Simulation summary

According to PET-MAD-S 1.6+D3(BJ) (machine-learned potential), rock salt silver bromide (+0.5% biaxial strain parallel to (111)) has a lowest Γ-point phonon frequency excluding acoustic modes (imaginary reported as negative) of 82.69 cm^-1. Experiment gives unstrained Cu (Fm-3m) a volume of 11.81 Å³/atom (diffraction). According to LDA, 4H-Cu (P63/mmc) (+0.5% uniaxial strain along [11-20]) has a V/N of 11 A^3/atom. According to GGA-PBEsol, Ga2AlPAs2 (I-4m2) has a hole effective mass m_h* harmonically averaged over directions of 0.171 m_e, an isotropic shear modulus μ (Hill approximation) of 44.59 GPa, a Hill Young's modulus E_H of 111.7 GPa, an elastic stiffness coefficient c11 of 143.1 GPa and an elastic stiffness coefficient c12 of 27.67 GPa. At the GLLB-SC level, SiGe5N8 (Pm) (applied [010]–[001] shear of +2.25%) shows a m_e* of 0.29 m_e.